We ran DFT (PBE) on LiSrAs (P63/mmc) and found that its calculated density is 3.91 g/cm3, its energy relative to competing phases is -62 meV per atom and its cohesive energy Ec is 3.10 eV atom⁻¹.
When monoclinic Li4Mn4NiAs4 (Cm, No. 8) is calculated with DFT (r2SCAN), the heat of formation is -0.55 eV atom⁻¹.
When rhombohedral ScSn2NbO6 (R3m, No. 160) is calculated with DFT (r2SCAN), the computed minimum direct band gap is 2.76 eV.
We ran DFT (PBE) on trigonal BaBr2 (P-3m1, No. 164) and found that its net magnetization is 0.00 μB per atom.
When monoclinic CsKFe2S4 (C2, No. 5) is calculated with DFT (r2SCAN), the computed energy gap is 1.28 eV.
When orthorhombic Cs2HgTe2 (Ibam, No. 72) is calculated with DFT (PBE), the calculated density is 4.98 g/cm3 and the cohesive energy Ec is 2.09 eV atom⁻¹.
We ran DFT (r2SCAN) on AgBaF6 (C2/m) and found that its calculated density is 5.00 g/cm3, its energy relative to competing phases is -43 meV per atom and its cohesive energy Ec is 3.53 eV atom⁻¹.
As measured, Rb2C2O4 (Pbam) has a volume of 16.09 Å³/atom (diffraction). We ran r2SCAN+rVV10 on beta-Rb2C2O4 and found that its volume per atom is 15.6 Å³/atom.